Simulation summary

| compound | symmetry | system | measured | functional | remark | result |
|---|---|---|---|---|---|---|
| Pb4SSeTe2 | C2/m | - | - | PET-OMat-S (machine-learned potential) | without LO-TO splitting | highest zone-center phonon 150 cm-1 |
| BN | Fmm2 | -0.75% (010) biaxial strain | - | DFT (LDA) | - | lowest optical phonon at the zone centre (negative if imaginary) 750.0 cm⁻¹ |
| KMgScN2 (potassium magnesium scandium nitride) | P-4m2 | - | - | DFT-PBEsol | - | volume 18.9 Å³/atom |
| Hf3Si3P8 | Imm2 | - | - | PET-MAD-S 1.6 (machine-learned potential) | without LO-TO splitting | highest zone-center phonon 505 cm-1 |
| SnGe3O8 | C2/m | under uniaxial strain of +0.5% in the [001] direction | - | HSE06@PBE | doubtful: the cell may not be fully relaxed | computed band gap 3.39 eV |
| ZnGaAlO4 (zinc gallium aluminum oxide) | Imma | -0.5% (001) biaxial strain | - | DFT-PBEsol | - | lattice constant a 5.746 Å; lattice constant b 5.819 Å; lattice constant c 8.290 Å; density 5.417 g/cm³; mean distance to the nearest neighbour 1.936 Å; shortest distance from Ga to its first shell of neighbours 1.977 Å |
| zinc-blende GaN | F-43m | under uniaxial strain of +1% in the [111] direction | - | Stillinger-Weber (force field) | - | energy relative to the unstrained cell 1.105 meV/atom; uniaxial stress, positive in tension 3.152 GPa |
| Cu2MnGeS4 | Pmn21 | - | - | DFT-PBE | - | volume 19.4 Å³/atom |
| Ga2AlN3 (gallium aluminum nitride) | P3m1 | - | - | DFT (LDA) | - | volume 10.8 Å³/atom |
| intermetallic MnPtGa | F-43m | - | a = 6.15 Å (C1_b half-Heusler, 298 K) | DFT-PBEsol | not the ground state | density 10.35 g/cm³; mean distance to the nearest neighbour 2.554 Å; lattice constant a 5.897 Å; mean distance from the Ga site to its 4 nearest neighbours 2.554 Å |
| In3P2Sb | I-4m2 | - | - | rSCAN | - | formation energy -0.29 eV/atom |
| HfZrS4 | P2/m | -2% biaxial strain in the (100) plane | - | WC | doubtful | electron effective mass 0.43 m_e |
| Si2CGe | R3m | - | - | WC | - | density of states within about 0.2 eV of the Fermi level 0.235 states/eV per atom; mean Fermi velocity 8.260 10⁵ m/s |
| intermetallic Ta3Nb3Sn2 | R32 | - | - | DFT (LDA) | doubtful: it includes the strain energy of another functional's geometry | formation energy -0.15 eV/atom |
| NaBiHf2O6 (sodium bismuth hafnium oxide) | P4mm | - | - | DFT-PBEsol | - | computed band gap 2.79 eV |
| MgI2 (magnesium iodide) | R-3m | +3% (0001) biaxial strain | unstrained MgI2 (P-3m1): volume 34.18 Å³/atom (150 K, diffraction) | DFT (LDA) | - | volume 33.6 Å³/atom |
| anhydrite (CaSO4) | Cmcm | under uniaxial strain of -0.8% in the [100] direction | - | HSE06@PBE | - | computed band gap 8.16 eV |
| Ga3AlN4 (gallium aluminum nitride) | P3m1 | +1% (0001) biaxial strain | - | GFN1-xTB (tight binding) | without LO-TO splitting | highest zone-center phonon 517 cm-1 |
| Rb2ThF6 (rubidium thorium fluoride) | P-62m | - | - | DFT-PBEsol | - | static dielectric constant 8.6 |
| 2H-Ge | - | +2.4% (10-10) biaxial strain | - | Tersoff (force field) | - | energy relative to the unstrained cell 13.48 meV/atom; mean in-plane stress, positive in tension 3.833 GPa |
| As | - | 2D sheet | - | DFT (r2SCAN) | - | lattice constant a 3.575 Å; mean distance to the nearest neighbour 2.479 Å; height between the outermost atoms 1.373 Å |
| MgLa2GeO6 | P4/mmm | - | - | PBE0@PBE | - | computed band gap 5.47 eV |
| Ti2TaVSi8 (titanium tantalum vanadium silicide) | C222 | - | - | DFT (r2SCAN) | - | formation energy -0.48 eV/atom |
| Cu | Fm-3m | - | volume 11.60 Å³/atom (diffraction) | DFT-PBEsol | - | volume 11.3 Å³/atom |